Simulation summary

formula, symmetry, method, result, experiment
In(OH)3, R-3, BLYP, V/N 9.8 Å³/atom, -
filled skutterudite CeFe4P12, -, optB86b-vdW, V/N 13.8 Å³/atom, -
marcasite-type FeSe2, Pnnm, revTPSS, V/N 16.1 Å³/atom, "volume = 16.51 Å³/atom (148 K, diffraction)"
NaCl-type SrSe, -, B3LYP, lattice parameter a 6.350 Å, a = 6.24 Å (NaCl type)
Ni3Sn-type LaAl3, "P63/mmc, No. 194", GGA-PBE, heat of formation -0.45 eV atom⁻¹, "formation enthalpy = -0.456 eV/atom (powder, direct calorimetry)"
NaB3O5, "P21/c, No. 14", B3LYP, lattice parameter a 9.185 Å; unit cell dimension b 11.096 Å; cell parameter along the c axis 12.167 Å; angle between the a and c axes 91.37 °, -
α-Al2O3, R-3c, HSEsol, calculated band-gap energy 8.29 eV, "band gap = 8.75 eV (α, corundum)"
Be4Si2O7(OH)2, Cmc21, PBE+D3, orientation-averaged shear modulus G 75.6 GPa; orientation-averaged Young's modulus 167 GPa; orientation-averaged Poisson's ratio 0.104; elastic stiffness c11 208 GPa; elastic stiffness c12 5.6 GPa; elastic stiffness c13 21.8 GPa, -
spinel Ag2MoO4, -, r²SCAN, lattice parameter a 9.300 Å, a = 9.26 Å (spinel)
Tl2TeBr6, P4/mnc, r²SCAN+rVV10, energy required to separate the solid into free neutral atoms 2.47 eV atom⁻¹, -
BaV2O5(SeO3), "Pnma, No. 62", optB86b-vdW, lattice parameter a 13.886 Å; unit cell dimension b 5.395 Å; cell parameter along the c axis 8.968 Å, "a = 13.929, b = 5.379, c = 8.985 Å (296 K, diffraction, on the paper's own axes)"
ZrB12, "Fm-3m, No. 225", PBE+D3, lattice parameter a 7.344 Å, a = 7.423 Å (cubic)